Calculated properties

Ge5SiN8 in Pm, +2.4% shear strain between [010] and [001] | HSE06@PBE | calculated minimum vertical band gap 3.720 eV
alpha-TeO2 in P4_12_12, tetragonal | PBE | calculated minimum vertical band gap 2.514 eV [measured: smallest direct gap = 3.79 eV (alpha-TeO2 (paratellurite), powder, diffuse reflectance spectroscopy)]
trigonal ordered In0.25Al0.75N in P3m1, trigonal, -2.4% uniaxial strain along [0001] | HSE06@PBE | calculated minimum vertical band gap 2.797 eV
KHF2 in I4/mcm, +2.4% biaxial strain in the (110) plane, other dimensions held | HSE06@PBE | calculated minimum vertical band gap 9.519 eV